Calculated properties

| crystal | symmetry | case | theory | remark | result | measured |
|---|---|---|---|---|---|---|
| GaNi$_{4}$CuSe$_{8}$ | No. 216 | - | MACE-MPA-0 (machine-learned potential) | without LO-TO splitting | maximum zone-center phonon frequency (no LO-TO splitting) 235 cm^-1 | - |
| LaNbO4 | Cmmm | on the lattice of YNbO4 | r2SCAN | - | average electron effective mass 0.80 mₑ | - |
| 1T-HfSe$_{2}$ | - | - | PBEsol0 | - | calculated minimum direct energy gap 2.813 eV | smallest direct gap 2.02 eV (1T, reflectivity) |
| Hf2ZrTiO8 | P-42m | -0.8% uniaxial strain along [100] | MACE-MPA-0+D3(BJ) (machine-learned potential) | - | cell volume per atom 11 Å3/atom | - |
| CaZn5O6 | R3 | - | rigid-ion Morse (force field) | - | Voigt–Reuss–Hill shear modulus 33.60 GPa; VRH Young's modulus 92.75 GPa; elastic stiffness coefficient c$_{11}$ 182.4 GPa; elastic stiffness coefficient c$_{12}$ 126.6 GPa; elastic stiffness coefficient c$_{13}$ 102.9 GPa; elastic stiffness coefficient c$_{33}$ 149.1 GPa | - |
| BiInLiCl | No. 187 | - | PBEsol | - | mean Fermi velocity ⟨v$_{F}$⟩ 3.219 10⁵ m/s | - |
| Pt$_{3}$Fe$_{3}$ScP$_{4}$ | No. 38 | non-spin-polarized | PBE | - | cell volume per atom 13 Å3/atom | - |
| ordered Sc$_{0.5}$Al$_{0.5}$N | No. 156 | biaxially strained by -3% in the (0001) plane | PBE | - | static dielectric constant 11 | - |
| SnGe$_{5}$S$_{3}$Se$_{3}$ | - | two-dimensional crystal | PBE+SOC | doubtful | E$_{vac}$ − E$_{VBM}$ 4.4 eV | - |
| Ni$_{5}$CoO$_{6}$ | No. 164 | biaxially strained by +2.4% in the (0001) plane | PBEsol | - | density of states within about 0.4 eV of the Fermi energy 0.327 states/eV per atom; spin polarisation of the electronic states near the Fermi level -64.95 %; largest atomic spin magnetic moment 2.338 Bohr magnetons; E$_{strain}$ 6.640 meV/atom; mean in-plane normal stress in the tension-positive convention 5.285 GPa | - |
| Mg3B5C | Amm2 | +2.4% biaxial strain in the (010) plane | r2SCAN | - | density of states within about 0.2 eV of the Fermi energy 0.150 states/eV per atom | - |
| Sr2MnFeO6 | P4/mmm | +0.75% biaxial strain in the (001) plane | PBE | doubtful | density of states within about 0.2 eV of the Fermi energy 0.144 states/eV per atom; spin polarisation of the electronic states near the Fermi level 22.90 % | - |
| B2 RuTi | - | - | AM05 | - | density of states within about 0.2 eV of the Fermi energy 0.262 states/eV per atom; mean Fermi velocity ⟨v$_{F}$⟩ 6.933 10⁵ m/s | - |
| NbAs | No. 109 | in the unit cell of NbP | PBEsol | - | elastic stiffness coefficient c$_{44}$ 86.92 GPa; VRH Poisson's ratio 0.321; isotropic aggregate V$_{P}$ 6.794 km/s; polycrystalline transverse sound velocity 3.490 km/s; Debye characteristic temperature from elastic data 466.3 K | unstrained NbAs (Weyl semimetal phase, I41md): Debye temperature 450 K (single crystal, calorimetric, thermal relaxation calorimetry) |
| wurtzite ZnSe | No. 186 | - | r2SCAN | - | T$_{m}$ 1628 K; Voigt–Reuss–Hill shear modulus 30.13 GPa; VRH Young's modulus 78.36 GPa; elastic stiffness coefficient c$_{11}$ 108.0 GPa; elastic stiffness coefficient c$_{12}$ 49.29 GPa | melting point 1522 °C (wurtzite, congruent, DTA); ZnSe (F-43m): shear modulus 29.1 GPa, Young's modulus 69 GPa |
| CoAg$_{2}$Sb | No. 225 | - | PBE | not the ground state | cell volume per atom 18 Å3/atom | - |
| NiPtFe$_{6}$ | No. 123 | - | MACE-MPA-0 (machine-learned potential) | - | elastic stiffness coefficient c$_{44}$ 122.1 GPa | - |
| Ge2STe | R-3m | - | PBE | - | cell volume per atom 24 Å3/atom | - |
| MoSe$_{2}$ | - | two-dimensional crystal, under an in-plane biaxial strain of +1.5% | PBEsol | - | E$_{vac}$ − E$_{VBM}$ 5.4 eV | - |
| Al$_{3}$P$_{2}$As | No. 44 | in the unit cell of Ga$_{3}$P$_{2}$As | PBEsol | - | Voigt–Reuss–Hill shear modulus 43.58 GPa; VRH Young's modulus 112.2 GPa; VRH Poisson's ratio 0.287; isotropic aggregate V$_{P}$ 7.110 km/s; polycrystalline transverse sound velocity 3.886 km/s | - |
| ordered Zr$_{0.25}$Hf$_{0.75}$O$_{2}$ | No. 65 | - | PBEsol | - | Debye characteristic temperature from elastic data 498.2 K | - |
| HfWMo2N4 | P2/m | +1.5% biaxial strain in the (100) plane | PBE | - | longest N bond length in the first coordination shell 2.270 angstrom; out-of-plane strain ε$_{⊥}$ for the (100) orientation -1.008 % | - |
| ordered Ta$_{0.5}$Nb$_{0.5}$HfSi$_{2}$ | No. 47 | - | PBEsol | - | calculated bandgap 0.0 eV | - |
| MnSiN$_{2}$ | No. 33 | (010)-plane biaxial strain: +1%, cell clamped out of plane | PBEsol | - | average electron effective mass 3.42 mₑ | - |
| YLuO$_{3}$ | No. 156 | - | SevenNet-l3i5 (machine-learned potential) | - | cell volume per atom 13 Å3/atom | - |
| WSSe | - | two-dimensional crystal | PBE | - | conduction band minimum below the vacuum level 3.7 eV | - |
| ordered MoS$_{1.5}$Se$_{0.5}$ | No. 164 | - | PBE+D3(BJ) | - | cell length a 3.179 angstrom; c-axis length 24.47 angstrom; ρ$_{calc}$ 5.693 g/cm3; average nearest-neighbor distance 2.422 angstrom; shortest Mo–neighbor distance in the first coordination shell 2.398 angstrom; longest Mo bond length in the first coordination shell 2.516 angstrom | - |
| α-Si$_{3}$N$_{4}$ | - | (0001)-plane biaxial strain: -3%, cell clamped out of plane | HSE06@PBE | - | calculated bandgap 6.5 eV | unstrained Si3N4 (P31c): optical gap 5.6 eV (powder, diffuse reflectance edge) |
| stannite SnHgCu$_{2}$Se$_{4}$ | No. 121 | - | mBJ | doubtful: so small a gap may close between the k-points | calculated bandgap 0.0 eV | band gap 0.17 eV (tetragonal) |
| Mn$_{2}$CdKF$_{7}$ | No. 74 | - | PBE+U | - | largest atomic spin magnetic moment 4.670 Bohr magnetons | - |
| ordered In$_{0.75}$Ga$_{0.25}$Se$_{0.75}$S$_{0.25}$ | No. 156 | biaxially strained by -1.2% in the (0001) plane | PET-OMat-S+D3(BJ) (machine-learned potential) | - | cell volume per atom 27 Å3/atom | - |
| calcite-type GaBO$_{3}$ | - | - | MACE-MPA-0 (machine-learned potential) | - | elastic stiffness coefficient c$_{44}$ 73.67 GPa; VRH Poisson's ratio 0.273; isotropic aggregate V$_{P}$ 8.150 km/s; polycrystalline transverse sound velocity 4.553 km/s; Debye characteristic temperature from elastic data 726.3 K | - |